Computed values

Within DFT (PBEsol), hexagonal yttrium oxysulfide (P-3m1) ((11-20) in-plane biaxial strain of -1%) is found to have a calculated bandgap energy of 2.86 eV. Measurements on unstrained Y2O2S (P-3m1) find a band gap of 4.6 eV. rock-salt potassium chloride (pressurized to 1 GPa) was studied in HSE06@PBE, where its calculated bandgap energy equals 6.64 eV. Experimentally, KCl (rocksalt, Fm-3m) at ambient pressure has a band gap of 8.4 eV. Within DFT (PBEsol), the Co-Ni-Cu-Al compound Co2NiCu2Al5 (P4mm) ((001) in-plane biaxial strain of +0.75%) is found to have an a-axis lattice constant of 2.876 angstrom, a unit-cell edge length c of 14.60 angstrom, a theoretical density of 6.029 g/cm3, a nearest-neighbor distance averaged over all atoms of 2.480 angstrom, a shortest Cu–neighbor distance in the first coordination shell of 2.556 angstrom and a longest Cu–X distance (X = first-shell neighbor) of 2.979 angstrom. the iridium aluminum silicide Ir2AlSi2 (P-3m1) was studied in PW91, where its enthalpy of formation equals -0.60 eV per atom.